Formula	Symmetry	Case	Theory	Remark	Volume [Å³/atom]	experiment
InGaCuO4	R3m	-0.75% uniaxial strain along [11-20]	PET-OMat-S (machine-learned potential)	-	12.0	-
Ru3Rh2Al5	P4/mmm	-2% biaxial strain in the (100) plane	GGA-PBEsol	-	12.9	-
Hg2BiBr	R3m	-	PET-MAD-S 1.6 (machine-learned potential)	-	36.8	-
Tl2Al	I4/mmm	-	LDA	-	24.2	-
CaMnSe3	I4/m	+0.75% biaxial strain in the (110) plane	SevenNet-l3i5 (machine-learned potential)	not the ground state; doubtful: it relaxed to a cell whose proportions differ from the given one's by over 8%	22.9	-
CuPS2	Amm2	-	PET-OMAD-S (machine-learned potential)	-	15.4	-
Ag3AsSe3	R3c	at 1.5 GPa	GGA-PBEsol	-	21.3	Ag3AsSe3 (R3c) at ambient pressure: volume 23.06 Å³/atom (diffraction)
Hf8N5	P-4m2	-	PET-OMat-S (machine-learned potential)	-	14.4	-
WN	P63mc	-3.6% biaxial strain in the (0001) plane	GGA-PBEsol	-	11.0	unstrained WN (P-6m2): volume 10.23 Å³/atom (diffraction)
MgF2	Imma	started as Imma	PET-MAD-S 1.6+D3(BJ) (machine-learned potential)	-	17.9	MgF2 (P42/mnm): volume 10.87 Å³/atom (diffraction)
NbW2ReS8	Pmm2	-2.4% biaxial strain in the (010) plane	rev-vdW-DF2	-	17.1	-
8H-SiC	-	+0.75% biaxial strain in the (0001) plane	Tersoff (force field)	-	10.5	unstrained SiC (8-layer polytype, P63mc): volume 10.34 Å³/atom (diffraction)